DFT results

alpha′-Ga<sub>2</sub>S<sub>3</sub> (space group Cc) by optB88-vdW (remark: without LO-TO splitting) -> highest phonon wavenumber at q = 0 (without LO–TO splitting) 378 cm^-1; vs experiment: highest zone-centre phonon = 411 cm⁻¹ (powder, infrared spectroscopy)
TlCl (space group Pm-3m) by HSEsol (remark: without LO-TO splitting) -> highest phonon wavenumber at q = 0 (without LO–TO splitting) 46 cm^-1; vs experiment: zone-centre TO phonon = 63.71 cm⁻¹
orthorhombic Sb<sub>2</sub>Se<sub>3</sub> by r2SCAN+D3 (remark: without LO-TO splitting) -> highest phonon wavenumber at q = 0 (without LO–TO splitting) 232 cm^-1; vs experiment: highest zone-centre phonon = 213 cm⁻¹ (at 300 K, by Raman spectroscopy, on a single crystal)
cubic diamond (C) by PBE+D3 (remark: without LO-TO splitting) -> highest phonon wavenumber at q = 0 (without LO–TO splitting) 1306 cm^-1; vs experiment: highest zone-centre phonon = 1331 cm⁻¹ (diamond, Raman)
rutile SnO<sub>2</sub> (space group P4<sub>2</sub>/mnm) by r2SCAN0 (remark: without LO-TO splitting) -> highest phonon wavenumber at q = 0 (without LO–TO splitting) 808 cm^-1; vs experiment: highest zone-centre phonon = 773 cm⁻¹ (rutile (cassiterite), Raman)
HgTe (space group F-43m) by OFR2 (remark: without LO-TO splitting) -> highest phonon wavenumber at q = 0 (without LO–TO splitting) 106 cm^-1; vs experiment: HgTe (zinc blende, F-43m): highest zone-centre phonon = 116 cm⁻¹ (film, 1.5 K, resonant Raman scattering)
orthorhombic NdGaO<sub>3</sub> by r2SCAN+D3 (remark: without LO-TO splitting) -> highest phonon wavenumber at q = 0 (without LO–TO splitting) 707 cm^-1
zinc-blende AlP by PBE0 (remark: without LO-TO splitting) -> highest phonon wavenumber at q = 0 (without LO–TO splitting) 444 cm^-1; vs experiment: zone-centre TO phonon = 54.5 meV (zincblende)
bismuthinite (Bi<sub>2</sub>S<sub>3</sub>) by optB88-vdW (remark: without LO-TO splitting) -> highest phonon wavenumber at q = 0 (without LO–TO splitting) 285 cm^-1
zircon-type HoPO<sub>4</sub> by optB86b-vdW (remark: without LO-TO splitting) -> highest phonon wavenumber at q = 0 (without LO–TO splitting) 1030 cm^-1; vs experiment: highest zone-centre phonon = 1055 cm⁻¹ (295 K, micro-Raman)
K2NiF4-type Sr<sub>2</sub>TiO<sub>4</sub> by PET-OMAD, harmonic, on a structure that the potential relaxed and DFT didn't (remark: without LO-TO splitting) -> highest phonon wavenumber at q = 0 (without LO–TO splitting) 543 cm^-1; vs experiment: highest zone-centre phonon = 578 cm⁻¹ (powder, Raman)
bromellite (BeO) by PET-MAD, harmonic, on a structure that the potential relaxed and DFT didn't (remark: without LO-TO splitting) -> highest phonon wavenumber at q = 0 (without LO–TO splitting) 892 cm^-1; vs experiment: highest zone-centre phonon = 1097 cm⁻¹ (bromellite, Raman)